First-principles data

- CsH2I (Pmmn, orthorhombic): DFT-PBEsol lowest optical-branch frequency at the BZ center (negative for an imaginary mode) -167.7 cm⁻¹, absorption edge at α = 10 μm⁻¹ 4.630 eV, R at 589 nm 9.428 %, refractive index n (λ = 589 nm) 1.886, extinction coefficient at 589 nm 0.000, refractive index n (λ = 193 nm) 2.032
- NaLiMg4In2Se8 (Pm): DFT-PBEsol (remark: doubtful) hole eff. mass (directional harmonic avg.) 0.808 m0
- V4GaGe (P4/mmm, tetragonal), (1 1 0) surface, 8.9 Å thick film: DFT-PBEsol electron work function 4.66 eV
- WMoCr (P4/nmm), (100) surface, 4.6 Å film: DFT (LDA) (remark: doubtful) electronic DOS in a window of about ±0.2 eV centered on the Fermi energy 1.163 states/eV per atom
- Cu3NbS3Se (R3m, rhombohedral), Co substitutional on Cu, on 1 of 12 sublattice sites: PET-OMat-S (machine-learned potential) substitutional energy 0.62 eV
- Cu2SiSeTe2 (Cmc21, orthorhombic): MACE-MPA-0 (machine-learned potential) VRH shear modulus G 17.37 GPa, aggregate Young's modulus Y (VRH) 46.45 GPa, maximum zone-centre phonon frequency ω_max of the modelled cell 321.2 cm⁻¹, Poisson's ratio (Hill) 0.337, polycrystalline longitudinal sound velocity 3.603 km s⁻¹, polycrystalline shear wave velocity 1.786 km s⁻¹
- YSc2Al (P4mm, tetragonal), Pb substitutional on Al, on 1 of 8 sublattice sites: DFT-HSE06 substitutional energy 0.01 eV
- vanadium aluminum carbide MAX phase (P63/mmc, hexagonal), Ag substitutional on Al, on 1 of 8 sublattice sites: OFR2 (remark: doubtful: it includes the strain energy of another functional's geometry) substitutional energy 1.38 eV
- Hf2V3Rh (R-3m, rhombohedral): DFT-HSE06 electronic DOS in a window of about ±0.4 eV centered on the Fermi energy 0.475 states/eV per atom
- La3W2N6 (I4/mmm, tetragonal), neutral interstitial La, pure-element reservoirs, 33-atom supercell: MACE-MPA-0 (machine-learned potential) E_f 3.92 eV
- Ga8TeSe4S3 (P3m1, trigonal), Sn substitutional on Ga (site 1 of 8), on 1 of 24 sublattice sites: r²SCAN+D3(BJ) (remark: doubtful) net magnetic moment of the simulation cell (spin only) 0.250 μB, highest spin moment of any atom 0.052 μB
- Ag2HgSiS3Se (Cm, monoclinic), (0 1 0) surface, 7.9 Å thick film: DFT-PBEsol surface energy 0.32 J/m^2
- calcium metavanadate (CaV2O6) (C2/m, monoclinic): DFT-r2SCAN lattice parameter along the a axis 10.12 angstrom, b-axis length 3.642 angstrom, length of lattice vector c 7.141 angstrom, density ρ 3.090 g/cc, average nearest-neighbor distance 1.781 angstrom, lattice parameter β (conventional cell) 103.6 °; vs observed: a = 10.049, b = 3.671, c = 7.033 Å (powder XRD, on the paper's own axes)
- Sc5ZrN6 (C2/m, monoclinic), (0 1 0) surface, 14.3 Å thick film: DFT-PBEsol electron work function 2.39 eV
- YMnPt6 (P4/mmm), Cu substituting for Pt (next to 4 Mn and 8 Pt), 1 in 24: DFT-HSE06 substitutional energy 0.32 eV
- ZrCuSiAs-type LaZnAsO, Cd substitutional on Zn, on 1 of 8 sublattice sites: PET-OMat-S (machine-learned potential) substitutional energy 0.41 eV